| crystal | space group | system | functional | remark | result | lab value |
|---|---|---|---|---|---|---|
| C40 TaSi2 | P6422, #181 | (0001)-oriented surface, 6.6-Å-thick slab | GGA-PBE | - | density of states within about 0.2 eV of the Fermi energy 0.866 states/eV per atom | - |
| L12 PtNi3 | Pm-3m, #221 | cobalt atom occupying a platinum lattice site (Co_Pt), on 1 of 8 sublattice sites | GGA-PBE | - | energy of substitution 0.40 eV | - |
| In2CS | R3m | Ti substituting for In (4-fold site), 1 in 14 | GGA-PBE | doubtful | net magnetic moment of the simulation cell (spin only) 0.926 Bohr magnetons | - |
| HfVTe4 (hafnium vanadium telluride) | P2/m, #10 | freestanding sheet, number of layers: 1 | DFT-LDA | - | vacuum work function 5.04 eV | - |
| Sn4S7Se | P3m1, #156 | - | HSE | - | calculated bandgap energy 1.49 eV | - |
| GaCl2 (gallium chloride) | Pnna, #52 | (0 0 1)-oriented surface, 4.7-Å-thick slab | GGA-PBE | doubtful: it includes the strain energy of another functional's geometry | surface energy 0.02 J/m^2 | - |
| SbAs | R3m, #160 | (11-20)-oriented surface, 6.1-Å-thick slab | DFT-LDA | doubtful: it includes the strain energy of another functional's geometry | surface energy 0.73 J/m^2 | - |
| Ga4AlSb5 (gallium aluminum antimonide) | R3m, #160 | (11-20)-oriented surface, 4.3-Å-thick slab | GGA-PBEsol | - | mean NN distance 2.608 Å; separation of the film's two opposite outermost atomic planes 2.800 Å; smallest interatomic separation 2.602 Å | - |
| Ga3NAs2 | Imm2 | (100) surface, 5.6 Å film | r²SCAN+D4 | doubtful: it includes the strain energy of another functional's geometry | surface energy 0.91 J/m^2 | - |
| CsYCdSe3 (cesium yttrium cadmium selenide) | Cmcm, #63 | neutral vacant cadmium site (Va_Cd), supercell size: 36 atoms, reference: pure elements | GGA-PBEsol | - | defect formation enthalpy ΔHf 3.09 eV | - |
| HfSe (hafnium selenide) | P-6m2, #187 | (11-20)-oriented surface, 8.7-Å-thick slab | GGA-PBEsol | - | surface energy 1.71 J/m^2 | - |
| ZrO2 | Pca21 | (100) surface, 8.0 Å film | GGA-PBEsol | doubtful: it includes the strain energy of another functional's geometry | surface energy 1.38 J/m^2 | ZrO2 (amorphous): mean surface energy = 0.7 J/m² (surface enthalpy, derived from experimental data) |
| Li2VAlO4 (lithium vanadium aluminum oxide) | Pmmn, #59 | - | GGA-PBEsol | - | isotropic shear modulus μ (Hill approximation) 53.23 GPa; Young's modulus (Voigt–Reuss–Hill average) 139.3 GPa; largest local magnetic moment (spin contribution) 1.383 Bohr magnetons | - |
| PtPdSi2 (platinum palladium silicide) | Pmn21, #31 | - | GGA-PBEsol | - | mean atomic volume 14.7 Å³/atom | - |
| InGaSb2 (indium gallium antimonide) | Cm, #8 | (0 1 0)-oriented surface, 14.1-Å-thick slab | AM05 | - | vacuum work function 4.11 eV | - |
| AlBNP | P-6m2, #187 | neutral boron antisite on the phosphorus site (B_P), supercell size: 48 atoms | DFT-LDA | - | net magnetic moment of the simulation cell (spin only) 0.000 Bohr magnetons; largest local magnetic moment (spin contribution) 0.000 Bohr magnetons | - |
| BaTe2 (barium telluride) | I4/mcm, #140 | neutral vacant tellurium site (Va_Te), supercell size: 24 atoms | GGA-PBEsol | - | maximum displacement of a host atom from its unrelaxed position 1.343 Å | - |
| monoclinic HfO2 | - | (0 0 1)-oriented surface, 5.3-Å-thick slab | GGA-PBEsol | doubtful: it includes the strain energy of another functional's geometry | surface energy 1.39 J/m^2 | - |
| Zn7Hg2S3Te6 | Cm, #8 | - | PET-OMat-S (machine-learned potential) | - | E_f -0.43 eV atom⁻¹ | - |
| BaSr3In4O10 | P1 | - | GGA-PBE | doubtful | mh* (harmonic average over directions) 0.789 m_e | - |
| KNaI2 (potassium sodium iodide) | R-3m, #166 | (11-20)-oriented surface, 4.7-Å-thick slab | HSEsol | - | valence band maximum below the vacuum level 6.39 eV | - |
| rock salt TiN | Fm-3m, #225 | - | GGA-PBE | doubtful: it includes the strain energy of another functional's geometry | E_f -1.73 eV atom⁻¹ | formation enthalpy = -338.1 kJ/mol (298 K) |
| SnSi3 (tin silicide) | R3m, #160 | cobalt atom occupying a silicon lattice site (Co_Si) (next to 3 Si and 1 Sn), on 1 of 21 sublattice sites | GGA-PBEsol | - | energy of substitution 1.40 eV | - |
| In3GaSb4 (indium gallium antimonide) | Cm, #8 | (0 1 0)-oriented surface, 11.5-Å-thick slab | GGA-PBE | - | surface energy 0.36 J/m^2 | - |